## NiPdGe2 (Pmn21, No. 31), (100) facet, 7.0 Å thick film
r2SCAN+rVV10 results
calculated electronic band gap: 0.0 eV

## AlGa3As4 (Cm, No. 8), (010) facet, 10.2 Å thick film
HSE06@PBE results
calculated electronic band gap: 1.9 eV
experiment: Ga0.75Al0.25As (alloy, F-43m): band gap = 1.81 eV (film, 300 K, direct, reflectivity)

## Cu2Ni (I4/mmm, No. 139), (001) facet, 5.3 Å thick film
PW91 results
calculated electronic band gap: 0.0 eV

## ZrLa2BaO6 (P21/c, No. 14)
HSE06@PBE results
calculated electronic band gap: 4.0 eV

## WMoS2Se2, two-dimensional (2D) nanosheet
HSE06@PBE results
calculated electronic band gap: 2.2 eV

## TiOCl (Pmmn, No. 59), two-dimensional (2D) nanosheet, 2 layers thick
rVV10 results
calculated electronic band gap: 0.0 eV
experiment: bulk TiOCl (Pmmn): band gap = 1.8 eV (bulk)

## LiGaS2 (P-3m1), (10-10) surface, 9.2 Å film
PBE+D3(BJ) results
calculated electronic band gap: 1.6 eV
experiment: bulk LiGaS2 (Pna21): band gap = 4.15 eV

## SnPbTe2 (R-3m, No. 166), (11-20) facet, 8.9 Å thick film
HSE06@PBE results
calculated electronic band gap: 0.9 eV

## In4TeSeS2 (Cm, No. 8)
LDA results
calculated electronic band gap: 0.4 eV

## Cd3Nb (Pm-3m, No. 221), (111) facet, 7.3 Å thick film
PBEsol results
calculated electronic band gap: 0.0 eV

## MoWS3Te (Pm, No. 6)
LDA results
calculated electronic band gap: 0.8 eV

## FeMnKAs2 (Cmme, No. 67), (110) facet, 4.9 Å thick film
PBEsol results
calculated electronic band gap: 0.0 eV

## BaPSe3 (P21/c, No. 14)
HSE06@PBE results
calculated electronic band gap: 3.0 eV

## Al8As3PSb4 (R3m, No. 160)
PBE+D3(BJ) results
calculated electronic band gap: 0.5 eV

## hexagonal Laves phase Os2Zr, (10-10) facet, 9.0 Å thick film
r2SCAN results
calculated electronic band gap: 0.0 eV
experiment: bulk Os2Zr (P63/mmc): band gap = 0 eV (a metal, no gap)

## LiAgCl2 (R3m), (11-20) surface, 6.0 Å film
HSE06 results
calculated electronic band gap: 4.4 eV

## Al2GaIn2As5 (R3m, No. 160)
PBEsol results
remark: doubtful: the gap is so narrow that the bands may be crossed or inverted
calculated electronic band gap: 0.1 eV

## Ga3PAsSb (P3m1, No. 156), (11-20) facet, 6.0 Å thick film
LDA results
remark: doubtful: the gap is so narrow that the bands may be crossed or inverted
calculated electronic band gap: 0.1 eV

## ZnMg2S3 (P-3m1, No. 164)
GLLB-SC results
calculated electronic band gap: 3.2 eV

## InSb, (110) facet, 4.7 Å thick film
r2SCAN results
calculated electronic band gap: 1.3 eV
experiment: bulk InSb (cubic, F-43m): band gap = 0.18 eV (300 K)

## ScS (Immm, No. 71)
PBEsol results
calculated electronic band gap: 0.0 eV
experiment: ScS (Fm-3m): band gap = 0 eV (metallic, no gap)

## SnAgLi2 (Fm-3m, No. 225), (110) facet, 8.9 Å thick film
PBEsol results
calculated electronic band gap: 0.0 eV

## SnGe2S2Te (P3m1, No. 156)
HSE06 results
calculated electronic band gap: 0.7 eV

## MgSiO3 (C2/m, No. 12), (001) facet, 22.2 Å thick film
LDA results
calculated electronic band gap: 2.4 eV
experiment: bulk MgSiO3 (enstatite, Pbca): band gap = 8.8 eV (300 K, normal-incidence specular reflectance)